DFT results

HSE06 predicts that orthorhombic Lu2InF7 (space group Cmm2, #35) has a mean atomic volume of 17 Å³ per atom.

Measurements on B2O3 (P3121) find a volume of 9.05 Å³/atom (diffraction). r2SCAN0 predicts that B2O3 (space group P1) has a mean atomic volume of 7 Å³ per atom.

r2SCAN predicts that triclinic Ca2Fe3O8 (space group P-1, #2) has a mean atomic volume of 12 Å³ per atom.

r2SCAN+rVV10 predicts that orthorhombic Zr2IBr5 (space group Amm2, #38) has a mean atomic volume of 32 Å³ per atom.

Measurements on CuH (P63mc) find a volume of 8.36 Å³/atom (diffraction). r2SCAN gives hexagonal CuH (copper hydride) (space group P6_3mc, #186) a mean atomic volume of 8 Å³ per atom.

r2SCAN+U predicts that trigonal Mn3Ta6O11 (space group P-3m1, #164) has a mean atomic volume of 12 Å³ per atom.

r2SCAN gives monoclinic CsNaCdO2 (space group C2/m, #12) a mean atomic volume of 19 Å³ per atom.

r2SCAN+rVV10 predicts that orthorhombic LaPtAu (space group Ima2, #46) has a mean atomic volume of 23 Å³ per atom.

r2SCAN+rVV10 predicts that CsBrCl2 (space group Pa-3) has a mean atomic volume of 37 Å³ per atom.

r2SCAN predicts that cubic LiCuS (space group F-43m, #216) has a mean atomic volume of 14 Å³ per atom.

PBE gives cubic Ba2PdMoO6 (space group Fm-3m, #225) a mean atomic volume of 14 Å³ per atom.

As measured, Re (P63/mmc) has a volume of 14.71 Å³/atom (diffraction). r2SCAN gives hexagonal close-packed rhenium (non-spin-polarized) a mean atomic volume of 15 Å³ per atom.

r2SCAN gives monoclinic AgMnSi2O6 (space group C2/c, #15) a mean atomic volume of 11 Å³ per atom.

r2SCAN gives tetragonal ZnBe2Pd2S5 (space group I-4m2, #119) a mean atomic volume of 17 Å³ per atom.

r2SCAN+rVV10 gives orthorhombic ThP2 (space group Pnma, #62) a mean atomic volume of 22 Å³ per atom.

r2SCAN+rVV10 gives monoclinic Ge2SiSe3 (space group Cm, #8) a mean atomic volume of 22 Å³ per atom.

r2SCAN+rVV10 gives tetragonal Cs2RhCl6 (space group I4/mmm, #139) a mean atomic volume of 29 Å³ per atom.

Measurements on Sn2(BF4)F3 (P21/c) find a volume of 16.80 Å³/atom (diffraction). r2SCAN+rVV10 predicts that Sn2(BF4)F3 (space group C2/m) has a mean atomic volume of 15 Å³ per atom.

r2SCAN predicts that cubic Mn6RuGe (space group Fm-3m, #225) has a mean atomic volume of 14 Å³ per atom.

Experimentally, Mg3Au (P63/mmc) has a volume of 19.72 Å³/atom (diffraction). r2SCAN predicts that hexagonal Mg3Au (space group P6_3/mmc, #194) has a mean atomic volume of 19 Å³ per atom.

r2SCAN predicts that tetragonal LiSr2Mn2Sb4 (space group P4mm, #99) has a mean atomic volume of 26 Å³ per atom.

HSE06 gives tetragonal Cs2AgF6 (space group I4/mmm, #139) a mean atomic volume of 22 Å³ per atom.

r2SCANh predicts that monoclinic CdS2O7 (cadmium disulfate) (space group P2_1/c, #14) has a mean atomic volume of 17 Å³ per atom.

r2SCAN+U gives monoclinic CsCoCl4 (space group P2_1/c, #14) a mean atomic volume of 29 Å³ per atom.